Computed values

Ba5PtAuAl18 in Cm, monoclinic by DFT-r2SCAN => average volume per atom 23.2 Å^3/atom
chalcopyrite AgGaS2 in I-42d, tetragonal by DFT-r2SCAN => formation energy from the elements -0.63 eV per atom; vs measured: formation enthalpy -302.8 kJ/mol (298 K, EMF)
Ag11V12IF72 in Pm, monoclinic by DFT-r2SCAN => formation energy from the elements -2.53 eV per atom
Zr7Ta2N9 in Fm-3m, cubic, neutral missing N atom (v_{N}) by DFT-r2SCAN => vacancy-induced Δμ_tot 0.00 μ_B
InSnI3 in R-3, rhombohedral by HSE06+D3 => average volume per atom 42.1 Å^3/atom
Li8Ti16B40H2Cl in R-3m, rhombohedral by DFT-r2SCAN => bulk modulus 155 GPa
CsLiO in P21/c, monoclinic by G0W0@r2SCAN => computed fundamental band gap from G₀W₀ 4.62 eV
TiNb3WOsB4 in Pm, monoclinic by DFT-r2SCAN => density 10.41 g/cm^3, energy relative to the most stable decomposition products 41 meV per atom, cohesive energy of the solid 7.21 eV per atom, DOS(E_F) 0.43 per eV per atom
PbNi37O38 in R-3 by r2SCAN+U => formation energy from the elements -1.19 eV per atom
BaSrMn2O6 in P31m, trigonal by DFT-r2SCAN => computed E_g (direct) 2.90 eV
Mn6Pd7Ge5 in Imm2, orthorhombic by DFT-r2SCAN => formation energy from the elements -0.39 eV per atom
Ir8Pt2Be3Ga7 in P4mm, tetragonal by DFT-r2SCAN => density 15.45 g/cm^3, cohesive energy of the solid 5.50 eV per atom, DOS(E_F) 0.147 per eV per atom
NaAgZnGeO4 in I-4, tetragonal by DFT-r2SCAN => formation energy from the elements -1.52 eV per atom
Na2InAlSe4 in I-42m, tetragonal by DFT-r2SCAN => magnetic moment 0.00 μB/atom
LiNb2CO2 in P-3m1 by DFT-r2SCAN => G-modulus 94 GPa, tensile modulus 237 GPa
PbHfO3 in R3c by DFT-HSE06 => computed E_g (direct) 4.06 eV, computed band gap including spin-orbit coupling 3.75 eV; vs measured: PbHfO3 (perovskite, Pbam): band gap 3.4 eV (optical measurement)
B2AsP in Pmc21, orthorhombic, element: P by r2SCAN, initial state alone => average P 2p3/2 binding energy in the initial-state approximation 128.82 eV, initial-state ΔE_B of P 2p3/2 (max − min over sites) 0.00 eV
Ba2TiO3(TeO3) in R3 by DFT-HSE06 => computed band gap 3.58 eV
BaCu4Si in P-6m2 by DFT-r2SCAN => density 6.83 g/cm^3, energy relative to the most stable decomposition products 151 meV per atom, cohesive energy of the solid 3.76 eV per atom, DOS(E_F) 0.33 per eV per atom
TaMoN2 in P-6m2, hexagonal by DFT-r2SCAN => bulk modulus 360 GPa
Ca2Cu2Si in I4/mmm, tetragonal by DFT-r2SCAN => magnetic moment 0.00 μB/atom
CsRaBiTeO6 in P42/mmc, tetragonal by an optimally tuned hybrid (PBE-based) => tuned percentage of short-range HF exchange 22.8 %, Wannier spread Ω of the orbital used for tuning 1.02 Å²
Li7Sr8Mg3Ga8Al14N31 in P1, triclinic, neutral missing Ga atom (v_{Ga}), Ga-rich by DFT-r2SCAN => defect formation energy 1.62 eV
BaYCuSe3 in Cmcm, orthorhombic by DFT-r2SCAN => G-modulus 26 GPa, tensile modulus 67 GPa
Sb2O3 in Pccn, orthorhombic by r2SCAN+rVV10 => formation energy from the elements -1.44 eV per atom; vs measured: formation enthalpy -708.6 kJ/mol (valentinite, 298.15 K)
Zr2N in I41/amd, tetragonal, (1 0 5) face by DFT-r2SCAN => E_surf 2.25 J/m^2
W2Ni2Pd3 in Immm by DFT-r2SCAN => formation energy from the elements 0.00 eV per atom
HfNi in Pmma, orthorhombic by DFT-r2SCAN => magnetic moment 0.00 μB/atom
Ba8Ta16O24(PTeO3)(PO4)15 in R3 by DFT-r2SCAN => computed band gap 2.21 eV
Hf5Ti4N10 in P2/m, monoclinic by DFT-r2SCAN => bulk modulus 259 GPa
LiSi2As3 in Cc by r2SCAN+rVV10 => density 3.77 g/cm^3, energy relative to the most stable decomposition products 31 meV per atom, cohesive energy of the solid 3.66 eV per atom
Ho2ScRu2Si3 in Amm2, orthorhombic by DFT-r2SCAN => average volume per atom 18.2 Å^3/atom